When Cu2O (Pn-3m) (+2% uniaxial strain along [110]) is calculated with r2SCAN, the theoretical direct band gap is 0.756 eV. In the lab, unstrained Cu2O (Pn-3m) shows a band gap of 2.17 eV (300 K, direct).
When Sn3S2Se4 (P-3m1) (P-3m1 order with 33% unlike pairs) is calculated with r2SCAN+D3(BJ), the theoretical direct band gap is 1.239 eV.
We ran PBEsol on RbLaAsCl (R3m) (+1% biaxial strain in the (0001) plane, other dimensions held) and found that its theoretical direct band gap is 1.770 eV.
When In2Al3As5 (R3m) is calculated with HSE03, the theoretical direct band gap is 1.147 eV.
We ran SCAN on monoclinic InAl3N4 (No. 8) and found that its theoretical direct band gap is 2.939 eV.
When tetragonal Al2PSb (No. 115) is calculated with PBE0, the theoretical direct band gap is 1.898 eV.
We ran HSE06 on tetragonal BaPb3Al2Ta2O12 (No. 107) and found that its theoretical direct band gap is 2.839 eV.
We ran revPBE+D3(BJ) on θ-Al2O3 (C2/m) and found that its theoretical direct band gap is 5.128 eV. In experiments on Al2O3 (α, R-3c), the band gap is 8.8 eV (300 K).
We ran HSE06 on tetragonal Pb2SSe (No. 129) (shear strain of +0.75% between the [100] and [001] directions) and found that its theoretical direct band gap is 0.854 eV. As measured, unstrained PbS0.5Se0.5 (alloy, Fm-3m) has a band gap of 0.33 eV (300 K).
We ran HSE03 on BN (P-6m2) (+1.5% shear strain between [1-100] and [0001]) and found that its theoretical direct band gap is 5.571 eV. Experimentally, BN (hexagonal layered, P63/mmc) has a smallest direct gap of 6.36 eV (film, 300 K, photocurrent excitation spectroscopy).
When In5NAs4 (I-4m2) is calculated with PBE0, the theoretical direct band gap is 0.469 eV.
We ran HSE06 on trigonal Cd3Mg3SSe5 (No. 156) and found that its theoretical direct band gap is 2.339 eV.
We ran PBE0 on BaSrTi2O6 (Imm2) and found that its theoretical direct band gap is 4.179 eV. In experiments on BaSrTi2O6 (alloy, Pm-3m), the smallest direct gap is 3.96 eV (film, optical transmittance).
We ran PBEsol+D3(BJ) on tetragonal LiCuO (No. 139) (shear strain of +2.25% between the [110] and [001] directions) and found that its theoretical direct band gap is 1.782 eV.
We ran PW91 on greenockite (CdS) (ε_biax = +1% in the (0001) plane) and found that its theoretical direct band gap is 1.053 eV. In the lab, unstrained CdS (P63mc) shows a band gap of 2.5 eV (298 K).
When tetragonal Ba2ZrTiO6 (No. 99) is calculated with PBEsol (remark: doubtful: the cell may not be fully relaxed), the theoretical direct band gap is 2.042 eV.